When rhombohedral lanthanum aluminium oxide in R-3c, No. 167 is calculated with PBE+D3(BJ), the atomic volume is 11.0 Å^3/atom. As measured, LaAlO3 (R-3c) has a volume of 11.05 Å³/atom (diffraction).
We ran r2SCAN meta-GGA on NaCl-type calcium monosulfide (at 1 GPa) and found that its atomic volume is 22.8 Å^3/atom. Experiment gives CaS (Fm-3m) at ambient pressure a volume of 23.03 Å³/atom (diffraction).
When Ruddlesden-Popper Ba2ZrO4 in I4/mmm is calculated with AM05, the atomic volume is 16.7 Å^3/atom. In experiments on Ba2ZrO4 (I4/mmm), the volume is 17.16 Å³/atom (diffraction).
When AuCu3-type LaBi3 is calculated with DFT (PBEsol), the atomic volume is 30.1 Å^3/atom.
When β-elemental tin in I41/amd, No. 141 (-1% biaxial strain in the (001) plane) is calculated with PET-MAD-S 1.6 (machine-learned potential), the atomic volume is 27.2 Å^3/atom. In the lab, unstrained Sn (I41/amd) shows a volume of 27.06 Å³/atom (298 K, diffraction).
When B4C3 in R-3m, No. 166 is calculated with r²SCAN+D3(BJ), the atomic volume is 6.3 Å^3/atom.
When W (wolfram) is calculated with DFT (PBE), the atomic volume is 16.1 Å^3/atom. Experimentally, it has a volume of 15.85 Å³/atom (diffraction).
When L12 trinickel silicide (+0.8% uniaxial strain along [111]) is calculated with PET-MAD-S 1.6 (machine-learned potential), the atomic volume is 10.4 Å^3/atom.
When TaWVRu in F-43m, No. 216 is calculated with DFT (PBEsol), the atomic volume is 14.8 Å^3/atom.
When zinc-blende SiGe in F-43m is calculated with GFN1-xTB (tight binding), the atomic volume is 23.1 Å^3/atom.
We ran DFT-LDA on ZnSe (zinc monoselenide) (at 1 GPa) and found that its atomic volume is 21.2 Å^3/atom. Experiment gives ZnSe (F-43m) at ambient pressure a volume of 22.55 Å³/atom (diffraction).
When NiB (nickel monoboride) in Cmcm, No. 63 (-1.6% biaxial strain in the (100) plane) is calculated with r2SCAN meta-GGA, the atomic volume is 7.8 Å^3/atom. As measured, unstrained NiB (Cmcm) has a volume of 8.02 Å³/atom (diffraction).
When GaAl2P2N in I-4m2, No. 119 is calculated with DFT (PBEsol), the atomic volume is 16.3 Å^3/atom.
When LaRu2 in P6/mmm, No. 191 is calculated with r²SCAN+SOC, the atomic volume is 22.8 Å^3/atom. Measurements on LaRu2 (Fd-3m) find a volume of 19.49 Å³/atom (diffraction).
We ran rev-vdW-DF2 on CdCl2-type cadmium dibromide and found that its atomic volume is 29.1 Å^3/atom.
When Mo (molybdenum) (at 7.5 GPa) is calculated with DFT (PBEsol), the atomic volume is 14.9 Å^3/atom. As measured, Mo (Im-3m) at ambient pressure has a volume of 15.59 Å³/atom (diffraction).